Calculated properties

compound	symmetry	case	theory	remark	result	lab value
olivine-type Cd2GeO4	Pnma	on the r2SCAN structure	QSGW with the vertex	-	calculated bandgap energy 4.44 eV	band gap = 3.15 eV (powder, photoelectrolysis spectra)
GdCd4O(BO3)3	Cm	-	vdW-DF2	-	volume 13.0 Å³ per atom	volume = 12.04 Å³/atom (293 K, diffraction)
Ni3B (trinickel boride)	Pnma	-	BLYP	-	E_form -0.19 eV/atom	formation enthalpy = -88.9 kJ/mol (orthorhombic, 298 K)
monoclinic zirconium(IV) oxide	-	-	HSE06	-	bulk modulus B 208 GPa	bulk modulus = 187 GPa (single crystal, average of single-crystal elastic constants from Brillouin scattering)
marcasite chromium diantimonide	-	-	PBE	-	spin magnetic moment μ_S on the chromium atom 2.59 μB	ordered moment = 1.94 μB (marcasite/loellingite type, for Cr, 4 K, neutron diffraction)
CdI2-type magnesium diiodide	P-3m1	-	LDA	-	E_form -1.07 eV/atom	formation enthalpy = -364 kJ/mol (298 K)
hawleyite (cadmium monosulfide)	-	-	PET-OMAD, Reuss's bound at 300 K, on a structure that the potential relaxed and DFT didn't	-	bulk modulus B 59 GPa	CdS (greenockite, P63mc): bulk modulus = 60.7 GPa (single crystal, 298 K, adiabatic, constant electric field)
BeAl2O4	Pnma	-	r²SCAN+D3	of the electrons alone, at long wavelengths	index of refraction (n) 1.73; n_max − n_min 0.00683	refractive index = 1.75 (at 589 nm), size of the birefringence = 0.009 (chrysoberyl, single crystal, at 589 nm)